DFT results

PET-OMAD-S (machine-learned potential) run on W2TaSi6 in Fmmm, orthorhombic (remark: without LO-TO splitting) finished: highest zone-center phonon frequency = 402 cm-1
DFT (PBEsol) run on K2BeGeCl6 in R3 (remark: without LO-TO splitting) finished: highest zone-center phonon frequency = 719 cm-1
DFT (r2SCAN) run on Ca2SnGeSe4 in P2/m, monoclinic, -0.75% biaxial strain in the (001) plane (remark: without LO-TO splitting) finished: highest zone-center phonon frequency = 223 cm-1
PET-OMAD-S+D3(BJ) (machine-learned potential) run on ZnN6 in P21/c, monoclinic (remark: without LO-TO splitting) finished: highest zone-center phonon frequency = 2281 cm-1
PET-OMAD-S (machine-learned potential) run on LuCuO2 in P63/mmc, hexagonal (remark: without LO-TO splitting) finished: highest zone-center phonon frequency = 698 cm-1
optPBE-vdW run on Ti2RhZn in Fm-3m, cubic (remark: without LO-TO splitting) finished: highest zone-center phonon frequency = 215 cm-1
hybrid DFT (HSE06) run on chalcopyrite ZnGeP2 in I-42d (remark: without LO-TO splitting) finished: highest zone-center phonon frequency = 402 cm-1; vs experiment: highest zone-centre phonon = 399 cm⁻¹ (optical phonon spectroscopy)
DFT (LDA) run on Tl2ICl in Amm2, +0.5% biaxial strain in the (001) plane (remark: without LO-TO splitting) finished: highest zone-center phonon frequency = 117 cm-1
PET-OMAD-S (machine-learned potential) run on Na2CdGeTe2Se2 in C2, monoclinic (remark: without LO-TO splitting) finished: highest zone-center phonon frequency = 276 cm-1
GFN1-xTB (tight binding) run on GaB3N4 in Pm (remark: without LO-TO splitting) finished: highest zone-center phonon frequency = 1140 cm-1
DFT (LDA) run on Al3P2As in P3m1, trigonal (remark: without LO-TO splitting) finished: highest zone-center phonon frequency = 440 cm-1
DFT (r2SCAN) run on LiLa2AuO2Te2 in P-4m2, tetragonal, on the lattice of LiLa2AuO2Se2 (remark: without LO-TO splitting) finished: highest zone-center phonon frequency = 438 cm-1
Buckingham (force field) run on anatase TiO2 in I41/amd, +1.6% uniaxial strain along [001] (remark: without LO-TO splitting) finished: highest zone-center phonon frequency = 830 cm-1; vs experiment: unstrained TiO2 (anatase, I41/amd): highest zone-centre phonon = 639 cm⁻¹ (powder, Raman)
hybrid DFT (HSE06) run on Mo2Cr3Fe in R-3m, at 12 GPa (remark: without LO-TO splitting) finished: highest zone-center phonon frequency = 388 cm-1
EAM (force field) run on WPd3 in I4/mmm, tetragonal, -1% uniaxial strain along [110] (remark: without LO-TO splitting) finished: highest zone-center phonon frequency = 194 cm-1
PET-OMat-S (machine-learned potential) run on rutile VO2 in P42/mnm (remark: doubtful: it relaxed to a cell whose proportions differ from the given one's by over 8%; without LO-TO splitting) finished: highest zone-center phonon frequency = 772 cm-1; vs experiment: VO2 (low-temperature phase, P21/c): highest zone-centre phonon = 710 cm⁻¹ (infrared-active, E perpendicular to a_m, infrared spectroscopy)